Computed values

Within r²SCAN+rVV10, Mg5N3 (magnesium nitride) (space group #63) is found to have a bulk modulus of 98 GPa. Within r²SCAN, Li2GaAlO4 (space group P2/m) is found to have a bulk modulus of 148 GPa. Sr2BN2F (space group #62) was studied in r²SCAN, where its bulk modulus equals 73 GPa. Within r²SCAN, HgIn31O48 (mercury indium oxide) (space group #2) is found to have a bulk modulus of 167 GPa. Within r²SCAN, CoPt2Al6 (space group Immm) is found to have a bulk modulus of 136 GPa. Within GGA-PBEsol, Si4N5 (space group C2/m) is found to have a bulk modulus of 187 GPa. Within r²SCAN, ω-Hf is found to have a bulk modulus of 112 GPa. Experimentally, Hf (phase not stated) has a bulk modulus of 109 GPa (298 K, isothermal). Within r²SCAN, Re2P (space group Pnma) is found to have a bulk modulus of 316 GPa. Experimentally, Re2P (Pnma) has a bulk modulus of 304 GPa (powder). Within r²SCAN, intermetallic Ba2ThPd3 (space group #71) is found to have a bulk modulus of 33 GPa. hexagonal NiMg2 was studied in r²SCAN, where its bulk modulus equals 71 GPa. InGaAsP (space group R3m) was studied in r²SCAN, where its bulk modulus equals 70 GPa. NbCl5 (space group C2/m) was studied in r²SCAN+rVV10, where its bulk modulus equals 13 GPa. m-NbLaO4 was studied in r²SCAN, where its bulk modulus equals 103 GPa. As measured, NbLaO4 (C2/c) has a bulk modulus of 111 GPa (high-pressure study to 3.3 GPa). Ir2TaZrGeSb (space group #115) was studied in r²SCAN, where its bulk modulus equals 186 GPa. Within r²SCAN+rVV10, La2BeB7 (lanthanum beryllium boride) (space group #62) is found to have a bulk modulus of 147 GPa. Within GGA-PBEsol, BiAs3O6 (space group #212) is found to have a bulk modulus of 15 GPa.